DFT (PBEsol) run on SnC2Si9 (space group Cm) finished: DOS near EF (about ±0.4 eV) = 0.282 states/eV per atom
DFT-LDA run on Mo2Ni3P(10-10) (space group P6_3/mmc), 4.1 Å thick finished: DOS near EF (about ±0.2 eV) = 1.238 states/eV per atom
PET-OMat-S (machine-learned potential) run on Cd5HgS5Se (space group P31m) finished: formation energy from the elements = -0.56 eV atom⁻¹
DFT (PBE) run on TiAs(11-20) (space group P6_3/mmc), 7.3 Å thick finished: average nearest-neighbour interatomic distance = 2.500 Å, extent of the slab's atomic coordinates along the surface normal = 6.055 Å, minimum interatomic distance = 2.453 Å
DFT (PBE) run on C, F on a lattice site (F_C) in a sheet, substitution level 1/32 (remark: doubtful: a label or description may not fit the structure that was computed) finished: avg. dopant–NN distance (3 neighbors) = 2.036 Å
PW91 run on ScAlN2, (11-20)-oriented film, slab thickness ca. 9 Å, Miller indices {110} in the underlying cubic lattice, B substitution at the outermost Al positions finished: ionisation energy = 3.51 eV
PBE+U run on CrOCl, nanosheet finished: ionisation energy = 6.74 eV
DFT (PBEsol) run on MoSi3C4 (space group P-43m) (remark: not the ground state; doubtful: it includes the strain energy of another functional's geometry) finished: formation energy from the elements = 0.22 eV atom⁻¹
DFT (PBEsol) run on InGaPSb(11-20) (space group P3m1), 8.4 Å thick finished: calculated band gap = 0.93 eV
DFT (PBE) run on Ag3Cu2In (space group P-6m2), neutral Cu antisite on the Ag site (Cu_Ag) (next to 12 Ag), 24 atoms per supercell finished: average outward relaxation of the first-neighbor shell around the defect = -0.034 Å, maximum host-atom displacement = 0.088 Å
DFT (PBEsol) run on CsMnP(100) (space group P4/nmm), 9.5 Å thick finished: net spin moment = 0.69 μB per atom
DFT (PBE) run on GaB2N2As (space group Cm), neutral N vacancy (V_N) (4-fold site), 36 atoms per supercell finished: largest single-site spin moment (m_max) = 0.382 Bohr magnetons
r2SCAN meta-GGA run on CaPd2As2(100) (space group I4/mmm), 6.4 Å thick (remark: doubtful) finished: DOS near EF (about ±0.2 eV) = 0.385 states/eV per atom
GW (G0W0 from PBE) run on B1 AlN finished: calculated band gap = 6.29 eV [experimental value: AlN (hexagonal): band gap = 6.2 eV (300 K, direct)]
PET-OMAD-S (machine-learned potential) run on Pd2GeSi (space group Pmn2_1) finished: V/N = 15.2 Å³/atom
PBEsol+D3 run on cubic CdIn2S4 finished: V/N = 22.1 Å³/atom [experimental value: volume = 22.48 Å³/atom (diffraction)]
DFT-LDA run on Pd (remark: doubtful: the average over energy may be far from the value at the Fermi level itself, and can even change the other way) finished: DOS near EF (about ±0.2 eV) = 2.060 states/eV per atom
DFT (PBE) run on Li3TaO4 (space group Pmn2_1), neutral Ta self-interstitial (Ta_i), relative to the pure elements, supercell of 32 atoms (remark: doubtful: it includes the strain energy of another functional's geometry) finished: E_form = 6.42 eV
vdW-DF run on Hf2GeSi3N8 (space group Pm) (remark: doubtful) finished: direction-averaged hole mass mh (harmonic mean) = 2.088 m_0
r2SCAN meta-GGA run on Sn2Si3C4Ge (space group Cm), P substituting for C (site 3 of 4), 1 in 12 finished: length of lattice vector a = 6.016 Å, b = 3.472 Å, unit cell dimension c = 14.51 Å, avg. dopant–NN distance (4 neighbors) = 2.380 Å, change in average atomic volume = 3.604 %
PET-OMat-S (machine-learned potential) run on In2GaSb3(11-20) (space group P3m1), 6.8 Å thick finished: surface formation energy = 0.37 J/m2
DFT-LDA run on Ti4InAlC2 (space group P-6m2), Al-site Si (Si_Al), substitution level 1/4 finished: DOS near EF (about ±0.4 eV) = 0.355 states/eV per atom
DFT (PBE) run on HfSiO4(100) (space group I-4m2), 7.5 Å thick finished: ionisation energy = 5.96 eV
DFT (PBE) run on Li2CdSnGe2 (space group R3m), neutral Li vacancy (10-fold site), 24-atom cell finished: DOS near EF (about ±0.4 eV) = 0.187 states/eV per atom
PBE+D3(BJ) run on GaAlTe2 (space group P3m1), nanosheet, 2 monolayers finished: E_vac − E_CBM = 3.83 eV
PET-OMat-S (machine-learned potential) run on BaPd2As2 (space group P2/m), neutral Pd vacancy (V_Pd), relative to the pure elements, supercell of 30 atoms (remark: doubtful: it relaxed to a cell whose proportions differ from the given one's by over 8%) finished: E_form = 1.03 eV
DFT (PBE) run on InGaAsSb(11-20) (space group R3m), 8.8 Å thick finished: calculated band gap = 0.72 eV
AM05 run on MoP (space group P6_3/mmc), P-site C (C_P), doped with 25% carbon finished: DOS near EF (about ±0.4 eV) = 0.422 states/eV per atom
BLYP run on WRh3(0001) (space group P6_3/mmc), 8.7 Å thick finished: DOS near EF (about ±0.2 eV) = 1.125 states/eV per atom
DFT (PBEsol) run on KCl, Cl-site Te (Te_Cl), substitution level 1/16 (remark: doubtful) finished: largest single-site spin moment (m_max) = 0.585 Bohr magnetons
DFT (PBE) run on TiRuSi (space group Pnma), (001) surface, 7.2 Å film finished: average nearest-neighbour interatomic distance = 2.431 Å, extent of the slab's atomic coordinates along the surface normal = 5.698 Å, minimum interatomic distance = 2.337 Å
r2SCAN meta-GGA run on Cd2SnSe3 (space group P-3m1), neutral Sn self-interstitial (Sn_i), 24 atoms per supercell finished: DOS near EF (about ±0.4 eV) = 0.237 states/eV per atom